Calculated properties

According to PET-OMat-S (machine-learned potential), Y<sub>2</sub>Pt<sub>3</sub>NiAl<sub>2</sub> (P3m1) has a cell volume per atom of 18.4 Å³/atom. At the DFT-PBEsol level, ordered Mg<sub>0.5</sub>Cd<sub>0.5</sub>Se (P-4m2) shows a cell volume per atom of 27.2 Å³/atom. According to HISS, TaRh<sub>2</sub> (Cmcm) (-1.2% biaxial strain in the (010) plane) has a cell volume per atom of 14.6 Å³/atom. Experiment gives unstrained VIr (Cmmm) a volume of 13.67 Å³/atom (diffraction). According to SG4, α-VIr (Cmmm) (+2.4% uniaxial strain along [010]) has a cell volume per atom of 13.5 Å³/atom. At the DFT-PBEsol level, CuSbSn (F-43m) shows a cell volume per atom of 22.5 Å³/atom. In the lab, AgGaO2 (Pna21) shows a volume of 13.59 Å³/atom (293 K, diffraction). At the PET-OMat-S (machine-learned potential) level, alpha-AgGaO<sub>2</sub> shows a cell volume per atom of 12.5 Å³/atom. When Sb2SeTe2 (R-3m) at ambient pressure is measured, the volume is 30.32 Å³/atom (302 K, diffraction). At the vdW-DF3-opt2 level, tetradymite-type Sb<sub>2</sub>SeTe<sub>2</sub> (R-3m) (at 4 GPa) shows a cell volume per atom of 28.3 Å³/atom. At the CHGNet 0.3.0 (machine-learned potential) level, Ga4PSb3 (Cm) shows a cell volume per atom of 27.0 Å³/atom. According to DFT-HSE06, Li<sub>6</sub>PN (P-6m2) (1 + 1 superlattice) has a cell volume per atom of 11.5 Å³/atom. At the MACE-MPA-0 (machine-learned potential) level, B27 TiSi (-1% biaxial strain in the (001) plane) shows a cell volume per atom of 14.5 Å³/atom. According to DFT-PBEsol, TlSeS (P21/c) has a cell volume per atom of 28.4 Å³/atom. At the PET-MAD-S 1.6 (machine-learned potential) level, RbK₂F₃ (Immm) shows a cell volume per atom of 21.0 Å³/atom. At the PET-MAD-S 1.6 (machine-learned potential) level, Hg8S7Se (P3m1) shows a cell volume per atom of 26.6 Å³/atom. According to DFT-HSE06, CaCu<sub>2</sub>Si<sub>2</sub>N (I4/mmm) has a cell volume per atom of 14.9 Å³/atom. According to DFT-HSE06, AgCuCdSiTe4 (I-4) (+2% biaxial strain in the (110) plane) has a cell volume per atom of 30.6 Å³/atom. According to BEEF-vdW, Ba<sub>2</sub>MgInAl<sub>6</sub> (C222) has a cell volume per atom of 25.1 Å³/atom. At the DFT-r2SCAN level, HfZr<sub>2</sub>Au (P4/mmm) shows a cell volume per atom of 21.3 Å³/atom. At the PET-MAD-S 1.6 (machine-learned potential) level, ordered Ti<sub>2</sub>Mo<sub>0.5</sub>W<sub>0.5</sub>C<sub>2</sub> (Pm) (+0.75% biaxial strain in the (001) plane) shows a cell volume per atom of 11.7 Å³/atom. At the r2SCAN+rVV10 level, TaCoNi<sub>2</sub> (Fmmm) shows a cell volume per atom of 11.8 Å³/atom. According to HSE06+D3(BJ), HfTi2S5Se (P3m1) has a cell volume per atom of 19.4 Å³/atom. At the SG4 level, Ag<sub>7</sub>Cu (Fm-3m) shows a cell volume per atom of 16.1 Å³/atom. According to SOGGA, Mo<sub>2</sub>Si<sub>3</sub>C<sub>5</sub> (R3m) has a cell volume per atom of 11.1 Å³/atom. According to BEEF-vdW, TaNb2SiC4 (P3m1) has a cell volume per atom of 13.3 Å³/atom. At the TM level, CaScS<sub>2</sub> (P4/mmm) shows a cell volume per atom of 19.8 Å³/atom.